Computed values

[MACE-MPA-0 (machine-learned potential)] HfZrTiN3 (space group P3m1): C44 = 148.7 GPa, Poisson's ratio (Voigt–Reuss–Hill average) = 0.277, longitudinal sound speed in the polycrystalline material = 7.045 km/s, polycrystalline transverse sound velocity = 3.910 km/s, Debye temperature from elastic constants = 579.6 K
[rev-vdW-DF2] brucite-type H2NiO2, started as C2/m: C44 = 36.06 GPa, max. atomic spin moment ms = 1.587 μ_B, relative total energy (P-3m1 phase taken as zero) = -0.02 meV atom⁻¹, Poisson's ratio (Voigt–Reuss–Hill average) = 0.239 [experimental value: ordered moment = 2 μB (beta, brucite type, powder, for Ni, neutron diffraction)]
[PET-MAD-S 1.6 (machine-learned potential)] InAl2As3 (space group P3m1, no. 156), on the lattice of InAl2Sb3: C44 = 25.95 GPa, Poisson's ratio (Voigt–Reuss–Hill average) = 0.053, longitudinal sound speed in the polycrystalline material = 4.087 km/s, polycrystalline transverse sound velocity = 2.807 km/s, Debye temperature from elastic constants = 288.9 K
[PET-MAD-S 1.6 (machine-learned potential)] InAl2BAs4 (space group P3m1): C44 = 33.82 GPa, Poisson's ratio (Voigt–Reuss–Hill average) = 0.272, Vickers hardness HV from an empirical formula = 5.965 GPa, longitudinal sound speed in the polycrystalline material = 5.272 km/s, polycrystalline transverse sound velocity = 2.952 km/s, Debye temperature from elastic constants = 349.4 K
[MACE-MPA-0 (machine-learned potential)] NiCo2Sn2 (space group P3m1): C44 = 47.38 GPa
[PBE] Ta4Co7Ge6 (space group Im-3m, no. 229): C44 = 97.43 GPa, max. atomic spin moment ms = 0.646 μ_B, Poisson's ratio (Voigt–Reuss–Hill average) = 0.310, longitudinal sound speed in the polycrystalline material = 5.300 km/s, polycrystalline transverse sound velocity = 2.781 km/s, Debye temperature from elastic constants = 388.1 K
[PET-OMat-S (machine-learned potential)] MgCuTe2 (space group P3m1, no. 156): C44 = 4.40 GPa
[PBEsol] Mg3Hg3Se2Te4 (space group P3m1, no. 156): C44 = 10.89 GPa, Poisson's ratio (Voigt–Reuss–Hill average) = 0.356, longitudinal sound speed in the polycrystalline material = 3.160 km/s, polycrystalline transverse sound velocity = 1.493 km/s, Debye temperature from elastic constants = 158.3 K
[PET-OMAD-S (machine-learned potential)] Ge2SnN4 (space group R3m, no. 160): C44 = 125.2 GPa, Poisson's ratio (Voigt–Reuss–Hill average) = 0.226, Vickers hardness HV from an empirical formula = 20.20 GPa, longitudinal sound speed in the polycrystalline material = 7.420 km/s, polycrystalline transverse sound velocity = 4.415 km/s, Debye temperature from elastic constants = 653.1 K
[SevenNet-l3i5 (machine-learned potential)] YScGaN3 (space group P3m1, no. 156): C44 = 77.05 GPa, Poisson's ratio (Voigt–Reuss–Hill average) = 0.324, longitudinal sound speed in the polycrystalline material = 7.125 km/s, polycrystalline transverse sound velocity = 3.639 km/s, Debye temperature from elastic constants = 529.2 K
[PBE] W: C44 = 142.4 GPa, Poisson's ratio (Voigt–Reuss–Hill average) = 0.290, longitudinal sound speed in the polycrystalline material = 5.150 km/s, polycrystalline transverse sound velocity = 2.803 km/s, Debye temperature from elastic constants = 368.3 K [experimental value: C44 = 160 GPa (bcc), Poisson's ratio = 0.28 (bcc), longitudinal speed of sound = 5220 m/s (298 K, annealed), transverse speed of sound = 2870 m/s (bcc), Debye temperature = 400 K (compiled low-temperature limit)]
[PBEsol] Li3Ge (space group Fm-3m): C44 = 44.84 GPa, Poisson's ratio (Voigt–Reuss–Hill average) = 0.212
[PBEsol+D3(BJ)] rhombohedral perovskite CsGeBr3 (remark: doubtful: this method may have relaxed the cell to another structure than the given one): C44 = 22.99 GPa, Poisson's ratio (Voigt–Reuss–Hill average) = 0.263, longitudinal sound speed in the polycrystalline material = 3.328 km/s, polycrystalline transverse sound velocity = 1.888 km/s, Debye temperature from elastic constants = 198.4 K
[r2SCAN] face-centered cubic Ru: C44 = 266.6 GPa, Poisson's ratio (Voigt–Reuss–Hill average) = 0.249, longitudinal sound speed in the polycrystalline material = 6.990 km/s, polycrystalline transverse sound velocity = 4.039 km/s, Debye temperature from elastic constants = 559.2 K [experimental value: Ru (A3, P63/mmc): Debye temperature = 580 K; Ru (P63/mmc): longitudinal speed of sound = 6.534 km/s (298 K); Ru (hcp, P63/mmc): Poisson's ratio = 0.25, transverse speed of sound = 3.74 km/s]
[MACE-MPA-0 (machine-learned potential)] Be3CdS2Te2 (space group R3m, no. 160): C44 = 24.30 GPa
[PET-OMAD-S (machine-learned potential)] HfMoN2 (space group P-3m1, no. 164): C44 = 183.8 GPa, Poisson's ratio (Voigt–Reuss–Hill average) = 0.271, longitudinal sound speed in the polycrystalline material = 6.457 km/s, polycrystalline transverse sound velocity = 3.618 km/s, Debye temperature from elastic constants = 543.7 K
[SevenNet-0 (machine-learned potential)] AgNO3 (space group R3c, no. 161): C44 = 4.61 GPa, Poisson's ratio (Voigt–Reuss–Hill average) = 0.432, longitudinal sound speed in the polycrystalline material = 3.255 km/s, polycrystalline transverse sound velocity = 1.128 km/s, Debye temperature from elastic constants = 159.1 K
[PET-OMat-S (machine-learned potential)] TaSnS8 (space group P422): C44 = 15.70 GPa
[PET-OMAD-S (machine-learned potential)] Cu2ZrSb2 (space group P-3m1, no. 164): C44 = 22.62 GPa, Poisson's ratio (Voigt–Reuss–Hill average) = 0.306, longitudinal sound speed in the polycrystalline material = 3.776 km/s, polycrystalline transverse sound velocity = 1.997 km/s, Debye temperature from elastic constants = 244.1 K
[r2SCAN] B2 MgAu (space group Pm-3m, no. 221): C44 = 56.68 GPa, melting temperature Tm = 1301 K, Poisson's ratio (Voigt–Reuss–Hill average) = 0.339, longitudinal sound speed in the polycrystalline material = 3.618 km/s, polycrystalline transverse sound velocity = 1.788 km/s, Debye temperature from elastic constants = 230.4 K [experimental value: melting point = 1160 °C (thermal analysis)]
[PET-OMAD-S+D3(BJ) (machine-learned potential)] ordered In0.2Ga0.8As0.4Sb0.6 (space group I-4m2, no. 119): C44 = 31.69 GPa, Poisson's ratio (Voigt–Reuss–Hill average) = 0.305, Vickers hardness HV from an empirical formula = 3.820 GPa, longitudinal sound speed in the polycrystalline material = 3.962 km/s, polycrystalline transverse sound velocity = 2.099 km/s, Debye temperature from elastic constants = 234.9 K
[PET-MAD-S 1.6 (machine-learned potential)] Sc3BN4 (space group I4/mmm, no. 139): C44 = 134.7 GPa, Poisson's ratio (Voigt–Reuss–Hill average) = 0.232, longitudinal sound speed in the polycrystalline material = 9.466 km/s, polycrystalline transverse sound velocity = 5.595 km/s, Debye temperature from elastic constants = 842.7 K
[PET-MAD-S 1.6 (machine-learned potential)] Ga2AlSbAs2 (space group P3m1, no. 156): C44 = 31.50 GPa, Poisson's ratio (Voigt–Reuss–Hill average) = 0.250, Vickers hardness HV from an empirical formula = 5.251 GPa, longitudinal sound speed in the polycrystalline material = 4.641 km/s, polycrystalline transverse sound velocity = 2.678 km/s, Debye temperature from elastic constants = 302.7 K
[PET-MAD-S 1.6 (machine-learned potential)] CaZrAg2Pb2 (space group P-62m, no. 189): C44 = 35.46 GPa, Poisson's ratio (Voigt–Reuss–Hill average) = 0.339, longitudinal sound speed in the polycrystalline material = 3.374 km/s, polycrystalline transverse sound velocity = 1.666 km/s, Debye temperature from elastic constants = 193.9 K
[PET-MAD-S 1.6+D3(BJ) (machine-learned potential)] CuGaSTe (space group R3m): C44 = 20.46 GPa
[MACE-MPA-0 (machine-learned potential)] Co2Cu (space group I4/mmm, no. 139): C44 = 117.7 GPa, Poisson's ratio (Voigt–Reuss–Hill average) = 0.292, longitudinal sound speed in the polycrystalline material = 5.572 km/s, polycrystalline transverse sound velocity = 3.022 km/s, Debye temperature from elastic constants = 446.9 K
[PET-OMat-S (machine-learned potential)] HfWN2 (space group P3m1, no. 156): C44 = 24.85 GPa, Poisson's ratio (Voigt–Reuss–Hill average) = 0.420, longitudinal sound speed in the polycrystalline material = 4.596 km/s, polycrystalline transverse sound velocity = 1.707 km/s, Debye temperature from elastic constants = 242.5 K
[PBE] Li2AgAu (space group Fm-3m, no. 225): C44 = 34.67 GPa, Poisson's ratio (Voigt–Reuss–Hill average) = 0.364
[PET-OMat-S (machine-learned potential)] anti-Ruddlesden–Popper Ca4As2O (space group I4/mmm): C44 = 39.07 GPa, Poisson's ratio (Voigt–Reuss–Hill average) = 0.209, longitudinal sound speed in the polycrystalline material = 5.773 km/s, polycrystalline transverse sound velocity = 3.502 km/s, Debye temperature from elastic constants = 404.8 K
[SevenNet-l3i5+D3(BJ) (machine-learned potential)] Pb2ZnI6 (space group P3m1, no. 156): C44 = 4.20 GPa, Poisson's ratio (Voigt–Reuss–Hill average) = 0.393
[PET-OMat-S (machine-learned potential)] TiNb2CN2 (space group P-3m1, no. 164): C44 = 157.4 GPa, Poisson's ratio (Voigt–Reuss–Hill average) = 0.282, longitudinal sound speed in the polycrystalline material = 7.981 km/s, polycrystalline transverse sound velocity = 4.400 km/s, Debye temperature from elastic constants = 661.8 K
[PET-MAD-S 1.6 (machine-learned potential)] AgAuCuIn (space group P3m1, no. 156): C44 = 35.25 GPa, Poisson's ratio (Voigt–Reuss–Hill average) = 0.402, longitudinal sound speed in the polycrystalline material = 3.255 km/s, polycrystalline transverse sound velocity = 1.319 km/s, Debye temperature from elastic constants = 171.2 K